orthorhombic ordered CuGa₀.₅Al₀.₅Se₂ (Fmm2) was studied in r2SCAN, where its unit cell dimension a equals 7.835 Å, its unit-cell edge length b equals 7.842 Å, its unit-cell parameter c equals 11.29 Å, its crystal density equals 5.167 g/cm3 and its average nearest-neighbor distance equals 2.408 Å. orthorhombic Pt₃V₂ (Immm) (+1.5% biaxial strain in the (100) plane) was studied in OFR2, where its theoretical band gap Eg equals 0.0 eV. tetragonal Al₂CdMn (I4/mmm) was studied in HSE06 (remark: doubtful: it includes the strain energy of another functional's geometry), where its E_form equals 0.1 eV atom⁻¹. Within r2SCAN+D3(BJ), orthorhombic Ag₂BaSiSe₂Te₂ (Fmm2) is found to have a theoretical band gap Eg of 0.8 eV. Experiment gives BiInO3 (Pnma) a volume of 13.99 Å³/atom (diffraction). orthorhombic bismuth indate (Pnma) was studied in SevenNet-l3i5 (machine-learned potential), where its volume equals 14 A^3/atom. As measured, AuAgBa4O6 (Cmcm) has a = 13.275, b = 5.782, c = 11.396 Å (diffraction, on the paper's own axes). Within r2SCAN, orthorhombic AuAgBa₄O₆ (Cmcm) (at 5 GPa) is found to have a unit cell dimension a of 13.16 Å, a unit-cell edge length b of 5.671 Å, a unit-cell parameter c of 11.12 Å, a crystal density of 7.599 g/cm3, an average nearest-neighbor distance of 2.225 Å and a minimum first-shell distance around O of 1.997 Å. Hg2CuTi-type GaFeTi₂ was studied in mBEEF, where its volume equals 14 A^3/atom. monoclinic AlAg₆Y₂ (C2/m) was studied in r2SCAN, where its volume equals 20 A^3/atom. orpiment (arsenic(III) sulfide) was studied in rev-vdW-DF2, where its electron band mass equals 0.89 m_0. Within r2SCAN, tetragonal Mg₂Ba₂AsSbF₂ (P4mm) is found to have a volume of 25 A^3/atom. rhombohedral AlMgAg₂Sc₄ (R3̄m) was studied in BEEF-vdW, where its volume equals 21 A^3/atom. Experimentally, unstrained AgInSe2 (chalcopyrite, I-42d) has a band gap of 1.24 eV (300 K). chalcopyrite silver indium diselenide (-0.5% biaxial strain in the (110) plane) was studied in PBE0, where its theoretical minimum direct band gap equals 1.573 eV. Within vdW-DF2, trigonal VHf₄SSe₉ (P3m1) (on the lattice of Hf4ZrSSe9) is found to have a net magnetization of 0.1 μ_B/atom. Within PBEsol, trigonal MnCa₂S₃ (P3̄m1) (remark: not the ground state) is found to have a B0 of 70 GPa. Within PBEsol, cubic AlFeRuCr (F4̄3m) is found to have a volume of 12 A^3/atom. Within r2SCAN, tetragonal Pd₄Zr₃P₄ (I4̄2m) is found to have a crystal density of 7.167 g/cm3, an average nearest-neighbor distance of 2.498 Å, a unit cell dimension a of 5.753 Å, a unit-cell parameter c of 11.53 Å and a mean distance d_avg of the 4 nearest atoms from the P site of 2.501 Å. Within PBEsol+U, trigonal CrKS₂O₈ (P3̄) is found to have a volume of 13 A^3/atom. Within WC, cubic AlFeMnMo (F4̄3m) is found to have a N(E) within ~0.2 eV of EF of 0.411 states/eV per atom and a ⟨vF⟩ of 2.052 10⁵ m/s. Na3ClBr2 (P-3m1) was studied in PBEsol (remark: without LO-TO splitting), where its ω_max(Γ) equals 213 cm⁻¹. Within PBEsol, trigonal Sn₂WTaS₈ (P3m1) (on the lattice of TaWV2S8) is found to have a N(E) within ~0.4 eV of EF of 0.301 states/eV per atom. monoclinic ordered GaSbSe₁.₅Te₁.₅ (P2/m) was studied in r2SCAN+D3(BJ), where its E_form equals -0.2 eV atom⁻¹. Within r2SCAN, cubic PdFeNb₆ (Pm3̄) is found to have a N(E) within ~0.2 eV of EF of 0.721 states/eV per atom, a GH of 83.81 GPa, a Young's modulus E in the Hill approximation of 221.0 GPa, an elastic tensor component C11 of 383.9 GPa, an elastic tensor component C12 of 112.8 GPa and an elastic tensor component C44 of 60.13 GPa. triclinic SnPbGePAs (P1) was studied in HSE06, where its volume equals 27 A^3/atom. monoclinic Hf₂TeSeH₂Br₂ (Pm) was studied in HSE06+D3, where its theoretical band gap Eg equals 2.3 eV. orthorhombic Sn₂NiLa (Cmcm) (+1.6% biaxial strain in the (001) plane, other dimensions held) was studied in PBEsol, where its theoretical band gap Eg equals 0.0 eV. Within r2SCAN, monoclinic gadolinium stannate (C2/m) is found to have a net magnetization of 1.3 μ_B/atom. Within r2SCAN+rVV10, Co4RuNi (P-6m2) is found to have a net magnetization of 1.3 μ_B/atom. Within PBEsol+D3(BJ), cubic krypton (Im3̄m) (at 1.5 GPa) is found to have a volume of 36 A^3/atom. tetragonal PbCs₂F₂Br₄ (I4/mmm) was studied in HSE06, where its volume equals 36 A^3/atom. Within HSE06, orthorhombic Al₂CuPt (Cmme) is found to have an E_form of -0.7 eV atom⁻¹. trigonal CoAgK₂Cl₆ (P3̄m1) was studied in PBEsol, where its E_form equals -1.2 eV atom⁻¹. Sr3Zn2P4 (C2/m) was studied in LDA (remark: without LO-TO splitting), where its ω_max(Γ) equals 420 cm⁻¹.